Calculated properties

When ZnTe (F-43m) is measured, the volume is 28.22 Å³/atom (diffraction). When ZnTe is calculated with DFT (LDA), the volume is 27 A^3/atom.

We ran LAK on the (010) surface of K2AgTaS4 [Fddd] (6.8 Å film) and found that its E_vac − E_CBM is 2.4 eV.

We ran DFT (LDA) on hexagonal MoSn2 [P6222] and found that its volume is 19 A^3/atom.

When monoclinic In2Ga3AlAsP5 [Cm] is calculated with GFN1-xTB (tight binding), the B_0 is 70 GPa.

As measured, Si0.5Ge0.5 (alloy, amorphous) has an optical gap of 1.43 eV (film, hydrogenated a-Si,Ge:H, about 50 at.% Ge, magnetron sputtered, Tauc plot). We ran DFT-r2SCAN on the (10-10) surface of SiGe [R-3m] (3.4 Å film, hydrogen-capped) and found that its computed bandgap energy is 2.5 eV.

When the (100) surface of InAl2PAs2 [Imm2] (4.1 Å film) is calculated with DFT-PBE, the specific surface energy is 0.5 J/m^2.

We ran DFT-PBEsol on Zn substituting for Al (site 2 of 2) in In3Al2NAs4 [Cm] (1 in 6) (remark: doubtful) and found that its ΔE_sub is 0.9 eV.

When trigonal Mo4SSe7 [P3m1] is calculated with DFT-HSE06, the computed widest DOS gap near the Fermi level E_F is 1.120 eV and the computed occupied-unoccupied gap is 1.120 eV.